Computed values

compound, space group, system, functional, remark, result, measured
ordered Ta0.75Nb0.25, #65, "(010)-oriented surface, slab thickness = 7.1 Å", GGA-PBE, -, electronic DOS in a window of about ±0.2 eV centered on the Fermi energy 1.347 states/eV per atom, -
Ti3O5 (trititanium pentaoxide), -, "(001)-oriented film, ca. 10 Å thick", GGA-PBEsol, -, electronic DOS in a window of about ±0.2 eV centered on the Fermi energy 0.474 states/eV per atom; largest local spin magnetic moment μ_spin 0.000 Bohr magnetons, -
tetragonal diiron arsenide, -, -, r2SCAN+rVV10, -, electronic DOS in a window of about ±0.2 eV centered on the Fermi energy 0.679 states/eV per atom; spin polarization ratio near the Fermi energy -35.13 %; largest local spin magnetic moment μ_spin 2.885 Bohr magnetons, "ordered moment 1.28 μB (for Fe, neutron diffraction)"
BaFe2S3, #63, "(110)-oriented surface, slab thickness = 13.6 Å", GGA-PBE, doubtful, electronic DOS in a window of about ±0.2 eV centered on the Fermi energy 0.661 states/eV per atom, -
TaTiSi2, #65, "(010)-oriented surface, slab thickness = 11.1 Å", GGA-PBE, -, electronic DOS in a window of about ±0.2 eV centered on the Fermi energy 0.581 states/eV per atom, -
ZrCuSiAs, #129, "(100)-oriented surface, slab thickness = 5.5 Å", optB88-vdW, -, electronic DOS in a window of about ±0.2 eV centered on the Fermi energy 0.625 states/eV per atom, -
Co2NiSi6, #71, -, GGA-PBEsol, -, electronic DOS in a window of about ±0.2 eV centered on the Fermi energy 0.208 states/eV per atom, -
MgPb, #123, "(110)-oriented surface, slab thickness = 13.1 Å", GGA-PBE, -, electronic DOS in a window of about ±0.2 eV centered on the Fermi energy 0.476 states/eV per atom, -
W3Ge2Si4, #12, "(010)-oriented surface, slab thickness = 4.6 Å", GGA-PBE, -, electronic DOS in a window of about ±0.2 eV centered on the Fermi energy 0.762 states/eV per atom, -
MoPI, #186, "2D slab, layer count 4", LDA, -, electronic DOS in a window of about ±0.2 eV centered on the Fermi energy 0.359 states/eV per atom, -
ordered W0.6Mo0.4, #69, "(010)-oriented surface, slab thickness = 8.9 Å", optB88-vdW, -, electronic DOS in a window of about ±0.2 eV centered on the Fermi energy 0.845 states/eV per atom, -
VIr3, #139, -, r²SCAN, -, electronic DOS in a window of about ±0.2 eV centered on the Fermi energy 0.669 states/eV per atom; ⟨v_F⟩ 4.385 10⁵ m/s, -
CoFe, Cmmm, "(100) surface, 9.7 Å film", GGA-PBEsol, -, electronic DOS in a window of about ±0.2 eV centered on the Fermi energy 1.030 states/eV per atom; spin polarization ratio near the Fermi energy -68.73 %; largest local spin magnetic moment μ_spin 2.914 Bohr magnetons, -
TiRhCoAl, #99, "(110)-oriented surface, slab thickness = 4.2 Å", RPBE, -, electronic DOS in a window of about ±0.2 eV centered on the Fermi energy 0.758 states/eV per atom, -
fluorite-type cobalt disilicide, -, -, WC, -, electronic DOS in a window of about ±0.2 eV centered on the Fermi energy 0.354 states/eV per atom; ⟨v_F⟩ 7.343 10⁵ m/s, -
TaNbAsP, #44, "(010)-oriented surface, slab thickness = 8.5 Å", GGA-PBE, -, electronic DOS in a window of about ±0.2 eV centered on the Fermi energy 0.702 states/eV per atom, -
lautite (CuAsS), Pnma, "(010) surface, 7.5 Å film", GGA-PBEsol, -, electronic DOS in a window of about ±0.2 eV centered on the Fermi energy 0.297 states/eV per atom, -
Mo (molybdenum), -, "(111)-oriented film, thickness ~10 Å, Ag replacing the outermost Mo atoms", GGA-PBE, -, electronic DOS in a window of about ±0.2 eV centered on the Fermi energy 0.907 states/eV per atom, -
rock-salt ZrN, Fm-3m, "(001) surface, 13.7 Å film", GGA-PBEsol, -, electronic DOS in a window of about ±0.2 eV centered on the Fermi energy 0.297 states/eV per atom, -
ZrTiSnSe6, Cm, "sheet, 2 layers", LDA, -, electronic DOS in a window of about ±0.2 eV centered on the Fermi energy 0.187 states/eV per atom, -
ordered NiGe0.5Si0.5, #25, -, GGA-PBEsol, -, electronic DOS in a window of about ±0.2 eV centered on the Fermi energy 0.306 states/eV per atom; ⟨v_F⟩ 5.878 10⁵ m/s; G_VRH 44.81 GPa; Hill Young's modulus E_H 123.6 GPa; ν_H 0.379; polycrystalline longitudinal elastic wave velocity v_l 5.538 km/s, -
W, Im-3m, "(111) surface, 5.5 Å film", optB86b-vdW, -, electronic DOS in a window of about ±0.2 eV centered on the Fermi energy 0.838 states/eV per atom, -
NbWS2Se2, Cm, "sheet, 1 layer", PBE+D3(BJ), -, electronic DOS in a window of about ±0.2 eV centered on the Fermi energy 0.536 states/eV per atom, -
hcp lutecium, -, "(11-20)-oriented surface, slab thickness = 8.8 Å", GGA-PBE, -, electronic DOS in a window of about ±0.2 eV centered on the Fermi energy 1.870 states/eV per atom, -